First-principles data

With r2SCAN meta-GGA, we obtain for Sc12Co6Sb (Im-3) a calculated E_gap of 0.0 eV.

Calculations on CeNiGa6 (P4/mmm) with r2SCAN meta-GGA yield a calculated E_gap of 0.0 eV.

With r2SCAN+rVV10, we obtain for V3Se2 (I4/mmm) a calculated E_gap of 0.0 eV.

With r2SCAN meta-GGA, we obtain for ScIr3Si7 (R-3c) a calculated E_gap of 0.0 eV.

With HSE06 hybrid DFT, we obtain for Cu2CdGeTe3S (Cm) a calculated E_gap of 0.8 eV.

With r2SCAN+rVV10, we obtain for CaAg2SnS4 (I-42m) a calculated E_gap of 1.4 eV.

With r2SCAN+U, we obtain for Li2MnTeO6 (R3) a calculated E_gap of 1.8 eV.

With G0W0 with spin-orbit coupling, we obtain for perovskite LaWN3 a calculated E_gap of 1.8 eV. As measured, it has a band gap of 1.2 eV (powder).

With HSE06 hybrid DFT, we obtain for ScI2Br (C2/m) a calculated E_gap of 3.0 eV.

With HSE06 hybrid DFT, we obtain for Ga3SiCN3 (Pm) a calculated E_gap of 3.9 eV.

Calculations on Mg2Mn3O8 (C2/m) with r2SCAN+U yield a calculated E_gap of 2.5 eV.

With HSE06 hybrid DFT, we obtain for TiVO3 (R-3) a calculated E_gap of 1.8 eV.

Calculations on Hg2CdTe2Se (Imm2) with HSE06 hybrid DFT yield a calculated E_gap of 0.3 eV.

Calculations on NaCl-type SnS with r2SCAN meta-GGA (remark: without spin-orbit coupling) yield a calculated E_gap of 0.0 eV. Experimentally, SnS (alpha-SnS, orthorhombic Pnma) has a band gap of 1.05 eV.

Calculations on orthoferrite SmFeO3 with r2SCAN+rVV10 (remark: 4f levels left out) yield a calculated E_gap of 1.7 eV. Measurements on it find an optical gap of 2.06 eV.

Calculations on ordered K0.5Li0.5F (C2/c) with HSE06 hybrid DFT yield a calculated E_gap of 8.7 eV.

Calculations on CaB2C2 (I4/mcm) with HSE06 hybrid DFT yield a calculated E_gap of 1.0 eV.

With r2SCAN0, we obtain for Ruddlesden-Popper Sr2TiO4 (I4/mmm) a calculated E_gap of 4.7 eV. In experiments on Sr2TiO4 (I4/mmm), the band gap is 3.46 eV (K2MgF4-type layered perovskite, powder, diffuse reflectance spectroscopy).

With r2SCAN meta-GGA, we obtain for CuZn2AlSe4 (Cm) a calculated E_gap of 1.0 eV.

Calculations on CuFeO3 (P2_12_12_1) with r2SCAN+U+rVV10 yield a calculated E_gap of 0.5 eV.

Calculations on Bi8Te3 (R-3m) with rev-vdW-DF2 yield a calculated E_gap of 0.0 eV.

Calculations on AgGaTeS (Cc) with HSE06 hybrid DFT yield a calculated E_gap of 1.6 eV.

With HSE06 hybrid DFT, we obtain for cotunnite-type SrH2 a calculated E_gap of 4.2 eV.

Calculations on SiO2 (Cm) with HSE06 hybrid DFT yield a calculated E_gap of 7.4 eV. When SiO2 (α-quartz, P3121) is measured, the band gap is 8.9 eV.

Calculations on SF6 (C2/m) with HSE06 hybrid DFT yield a calculated E_gap of 9.2 eV.

With r2SCAN+rVV10, we obtain for NbTe4Br (C2/c) a calculated E_gap of 0.4 eV.

Calculations on Mg2BiN (Imma) with HSE06 hybrid DFT yield a calculated E_gap of 0.0 eV.

Calculations on Sr2OTe (P4/nmm) with HSE06 hybrid DFT yield a calculated E_gap of 2.8 eV.

Calculations on C2Te2F6 (P2_1/c) with G0W0 with spin-orbit coupling yield a calculated E_gap of 5.0 eV.

Calculations on AlV3O9 (C2/c) with GW (G₀W₀@HSE06) yield a calculated E_gap of 4.9 eV.

With HSE06 hybrid DFT, we obtain for InGeSe (R-3m) a calculated E_gap of 0.8 eV.

Calculations on B3 MgS with HSE06 hybrid DFT yield a calculated E_gap of 4.5 eV.